Na3LaCl6 [R-3], (11-20) surface, 14.0 Å film by HSE => valence band maximum below the vacuum level 7.87 eV
Sr2PtCu3As4 [P-4m2], Pb substituting for As (site 2 of 3), 6.25% Pb by r²SCAN => unit-cell parameter a 4.392 Å, lattice parameter c 9.989 Å, average distance from the dopant site to its 4 nearest neighbors 2.680 Å, ΔV/V (per-atom volumes) 1.729 %
orthorhombic Sn₃Ge₅ [No. 42], Sb dopant on a Ge site (site 2 of 3), 1 of 20 replaced by PET-OMat-S (machine-learned potential) => ΔE_sub 0.19 eV
tetragonal CaRb₂Cl₂I₂(100) slab [No. 139], 8.0 Å thick by GGA-PBEsol => valence band maximum below the vacuum level 5.30 eV
NbAsO5 [P4/n], (100) surface, 13.2 Å film by HSE12+SOC => valence band maximum below the vacuum level 9.41 eV
tetragonal NiMn₃Ca₂As₄ [No. 115] by PBEsol+DMFT => largest persistent d-electron local moment in the paramagnet 3.622 Bohr magnetons, maximum instantaneous local moment of a d shell 3.741 Bohr magnetons
pyrite-type palladium diselenide(010) slab, 15.0 Å thick by OFR2 => vacuum work function 4.82 eV [experimental value: PdSe2 (puckered pentagonal layered, Pbca): work function = 4.88 eV (film, 20 layers, Kelvin probe force microscopy)]
orthorhombic CuYSrSeTe₂ [No. 63], Hg dopant on a Cu site, 1 of 6 replaced by GGA-PBEsol => theoretical largest eigenvalue gap in the neighborhood of the Fermi level 0.430 eV, theoretical electronic gap between occupied and empty levels 0.000 eV
tetragonal aluminum antimonide (AlSb) [No. 136] by HSEsol => m_h* (harmonic average over directions) 0.332 mₑ [experimental value: AlSb (F-43m): hole mass = 0.4 m_e (mean value)]
tetragonal Zn₅SSe₂Te₂(100) slab [No. 119], 8.2 Å thick by LDA => valence band maximum below the vacuum level 5.43 eV
cubic VMg₂O₄ [No. 227], Ga dopant on a Mg site, 1 of 8 replaced by HSE => spin polarization near the Fermi level 100 %, cell spin magnetic moment 5 Bohr magnetons
monoclinic Cu₄Ag(001) slab [No. 12], 12.4 Å thick by r²SCAN+D3(BJ)-ATM => surface energy 2.01 J/m2